{"compound": "Hf₈Si₈PSe₃S₄", "space_group": "P4mm", "method": "r2SCAN", "volume [Å³ per atom]": 17.2}
{"compound": "LiNbO3-type LiReO₃", "method": "r2SCAN", "volume [Å³ per atom]": 10.0}
{"compound": "TaReC", "space_group": "P4/nmm", "method": "r2SCAN", "volume [Å³ per atom]": 12.4}
{"compound": "Be₂In₃Al₂Si₂N₉", "space_group": "P1", "system": "no spin", "method": "r2SCAN", "volume [Å³ per atom]": 10.8}
{"compound": "BaFeO2", "space_group": "P4/mmm", "method": "r2SCAN+U", "volume [Å³ per atom]": 15.8}
{"compound": "KZn₇Pd₇VF₄₈", "space_group": "P1", "method": "r2SCAN0", "volume [Å³ per atom]": 12.4}
{"compound": "Re₂B₃", "space_group": "R3̄m", "method": "r2SCAN", "volume [Å³ per atom]": 9.6}
{"compound": "MgInO(BO₃)", "space_group": "Pnma", "method": "r2SCAN+rVV10", "volume [Å³ per atom]": 10.6}
{"compound": "Cu₂HgSiTe₃S", "space_group": "Cm", "method": "HSE06+D3", "volume [Å³ per atom]": 24.5}
{"compound": "Ti₃Ga₂N₂", "space_group": "R3̄m", "method": "r2SCAN", "volume [Å³ per atom]": 12.7}
{"compound": "W₄Mo", "space_group": "I4/mmm", "method": "r2SCAN", "volume [Å³ per atom]": 15.9}
{"compound": "SrRh₆As₄", "space_group": "P6̄m2", "method": "LDA", "volume [Å³ per atom]": 15.2, "lab value": "volume 15.66 Å³/atom (diffraction)"}